First-principles data

crystal  space group  system  functional  remark  result  experiment
rhombohedral AsAu3H3La3Sb2  R3  -  SCAN  doubtful: the gap is so narrow that the bands may be inverted  hole mass (harmonic mean over directions) 0.116 m_e  -
orthorhombic FeMnNiPt  Pmmm  -  TPSS  -  net moment 0.00 μB/atom  -
tetragonal CoHf4Zr  P4/mmm  uniaxial strain ∥ [001]: +2.4%  HSE12  -  computed band gap 0.00 eV  -
rhombohedral Pb6SSe6Sn  R3m  -  PBEsol0  -  volume 27.7 Å³/atom  -
orthorhombic GeNi3Si2  Pmm2  -  DFT (r2SCAN)  -  lattice constant a 3.099 Å; lattice constant b 3.262 Å; lattice constant c 14.11 Å; density 7.098 g/cm³; mean distance to the nearest neighbour 2.323 Å; shortest distance from Ni to its first shell of neighbours 2.290 Å  -
RbAuF4  P4/mmm  at 2.5 GPa  MACE-MPA-0 (machine-learned potential)  -  volume 18.9 Å³/atom  RbAuF4 (I4/mcm) at ambient pressure: volume 18.86 Å³/atom (diffraction)
beta-SSn  Cmcm  -1% isotropic strain within the (010) plane  DFT (r2SCAN)  -  longest distance from Sn to its first shell of neighbours 2.883 Å; strain normal to the (010) plane 0.470 %  -
Al2O4Zn spinel  -  uniaxial strain ∥ [110]: +0.5%  LAK  doubtful  hole mass (harmonic mean over directions) 0.955 m_e  -
monoclinic Co4Ir3Ru  Cm  -  DFT-PBEsol  -  density 15.71 g/cm³; mean distance to the nearest neighbour 2.529 Å; lattice constant a 16.86 Å; lattice constant b 2.613 Å; lattice constant c 4.392 Å; β of the conventional cell 93.60 °  -
Pd8Ni3Pt  P1  -1.6% uniaxial strain along [100]  PET-OMat-S (machine-learned potential)  -  energy relative to the unstrained cell 0.945 meV/atom; uniaxial stress, positive in tension -1.333 GPa  -
monoclinic Cu2Ga4Pd2Y3  Cm  +4.5% isotropic strain within the (001) plane  DFT-PBEsol  -  density of states within about 0.4 eV of the Fermi level 0.593 states/eV per atom; energy relative to the unstrained cell 24.20 meV/atom; mean in-plane stress, positive in tension 4.581 GPa  -
SrTaO3  Pm-3m  on the lattice of SrVO3  DFT (r2SCAN)  -  mean distance to the nearest neighbour 2.073 Å; mean distance from the Ta site to its 6 nearest neighbours 1.914 Å  -
tetragonal CrRh6Y  P4/mmm  constrained to the YCrPt6 lattice  DFT (LDA)  -  net moment 0.00 μB/atom  -
Ru5CoNi2  I4/mmm  -  PET-OMat-S (machine-learned potential)  without LO-TO splitting  top optical phonon 234 cm-1  -
hexagonal As2Ba2CuLi  P-6m2  constrained to the LiBa2CuP2 lattice  DFT (r2SCAN)  -  computed band gap 0.41 eV  -
BeLi2SiTe4  I-42m  -  DFT-PBEsol  -  volume 26.6 Å³/atom  -
monoclinic MoPt2Se4Te2  Cm  -  rev-vdW-DF2  -  spin polarisation near the Fermi level -7.59 %; largest spin moment on one atom 0.613 μB  -
Ca2LaIn9  P4/mmm  -  DFT-PBEsol  -  volume 25.2 Å³/atom  -
cubic AlIrMgRh  F-43m  -  DFT (LDA)  without LO-TO splitting  top optical phonon 362 cm-1  -
FePt4Ni4  I4/mmm  -  DFT-PBEsol  -  volume 12.7 Å³/atom  -
trigonal ordered GaTe0.5S0.5  P-3m1  uniaxial strain ∥ [1-100]: +0.8%  r2SCAN+D3(BJ)  -  computed band gap 0.24 eV  -
rhombohedral AuCd2Zn3  R-3m  +1% isotropic strain within the (0001) plane  BEEF-vdW  -  density of states within about 0.2 eV of the Fermi level 0.253 states/eV per atom  -
monoclinic Fe2Pt2Rh3  C2/m  -  r2SCAN+rVV10  not the ground state  net moment 1.29 μB/atom  -
orthorhombic Au2Cu4Pt  Cmmm  -  MS1  -  computed band gap 0.00 eV  -